{"formula": "AlTaO4", "sg": "No. 12", "case": "(100) slab, 17.4-Å-thick slab", "xc": "HSE06@PBE", "electron affinity [eV]": 3.17}
{"formula": "As2Sb2SeTe2S3", "case": "two-dimensional crystal", "xc": "PBEsol+D3(BJ)", "remark": "doubtful", "electron affinity [eV]": 5.03}
{"formula": "Sb4SSe2Te3", "sg": "No. 8", "case": "two-dimensional crystal, number of layers: 1", "xc": "PBE+D3(BJ)", "remark": "doubtful", "electron affinity [eV]": 4.52}
{"formula": "InAlO3", "sg": "No. 161", "case": "(11-20) slab, 10.3-Å-thick slab", "xc": "HSE06@PBE", "electron affinity [eV]": 4.47}
{"formula": "PtSi2C2Sn", "sg": "No. 44", "case": "(010) slab, 9.7-Å-thick slab", "xc": "GGA-PBE", "electron affinity [eV]": 4.81}
{"formula": "HfSSe", "sg": "No. 11", "case": "two-dimensional crystal, N = 2 layers", "xc": "HSE06@PBE", "electron affinity [eV]": 4.75}
{"formula": "wurtzite CdSe", "sg": "No. 186", "case": "(11-20) slab, 6.5-Å-thick slab", "xc": "HSE06@PBE", "electron affinity [eV]": 3.80, "experimental value": "CdSe (wurtzite, P63mc): electron affinity 4.95 eV (300 K)"}
{"formula": "YOI", "sg": "No. 129", "case": "two-dimensional crystal, number of layers: 1", "xc": "LDA", "electron affinity [eV]": 2.99}
{"formula": "rock-salt NaBr", "sg": "No. 225", "case": "(001) slab, 15.1-Å-thick slab", "xc": "LDA+SOC", "electron affinity [eV]": 2.74, "experimental value": "NaBr (Fm-3m): electron affinity 0.4 eV (experimental parameter quoted from the review by Poole et al.)"}
{"formula": "chalcopyrite CuGaSe2", "sg": "No. 122", "case": "(110) slab, 7.9-Å-thick slab", "xc": "HSE", "electron affinity [eV]": 3.71, "experimental value": "CuGaSe2 (I-42d): electron affinity 4 eV"}
{"formula": "MgPbO2", "sg": "No. 129", "case": "(100) slab, 9.6-Å-thick slab", "xc": "HSE06+D3(BJ)", "electron affinity [eV]": 3.34}
{"formula": "Ga2AlN3", "sg": "No. 44", "case": "(010) slab, 14.3-Å-thick slab", "xc": "GGA-PBE", "electron affinity [eV]": 3.88}
{"formula": "Cs2MoTlF6", "sg": "Fm-3m", "case": "(110) surface, 6.8 Å film", "xc": "r²SCAN", "electron affinity [eV]": 1.52}
{"formula": "NaBiS2", "sg": "No. 166", "case": "(11-20) slab, 16.3-Å-thick slab", "xc": "rSCAN", "electron affinity [eV]": 3.15}
{"formula": "WMo2S6", "sg": "Cm", "case": "sheet, 2 layers", "xc": "HSE06@PBE", "remark": "doubtful", "electron affinity [eV]": 3.75}
{"formula": "BiSbS3", "case": "two-dimensional crystal", "xc": "GGA-PBEsol", "electron affinity [eV]": 5.22}
{"formula": "In2Al2PAs3", "sg": "No. 8", "case": "(010) slab, 6.2-Å-thick slab", "xc": "LDA", "electron affinity [eV]": 4.93}
{"formula": "BiSb3Se2Te4", "sg": "No. 8", "case": "two-dimensional crystal, N = 2 layers", "xc": "HSE", "remark": "doubtful", "electron affinity [eV]": 4.42}
{"formula": "BN", "sg": "No. 187", "case": "two-dimensional crystal, N = 4 layers", "xc": "r²SCAN", "remark": "doubtful", "electron affinity [eV]": 1.22, "experimental value": "BN (cubic, F-43m): electron affinity -0.3 eV"}
{"formula": "In4AlP5", "sg": "No. 82", "case": "(100) slab, 9.3-Å-thick slab", "xc": "GGA-PBE", "electron affinity [eV]": 3.33}
{"formula": "Al2NP", "sg": "No. 156", "case": "(11-20) slab, 8.7-Å-thick slab", "xc": "r2SCAN+rVV10", "electron affinity [eV]": 3.73}
{"formula": "Si2CN4", "sg": "No. 41", "case": "(100) slab, 11.1-Å-thick slab", "xc": "GGA-PBE", "electron affinity [eV]": 2.83}
{"formula": "Mg4ZnS5", "sg": "No. 12", "case": "(100) slab, 15.9-Å-thick slab", "xc": "GGA-PBE", "electron affinity [eV]": 3.71}
{"formula": "SnGe3", "sg": "No. 156", "case": "(11-20) slab, H-passivated thin film, t = 8.3 Å", "xc": "r²SCAN", "electron affinity [eV]": 3.38}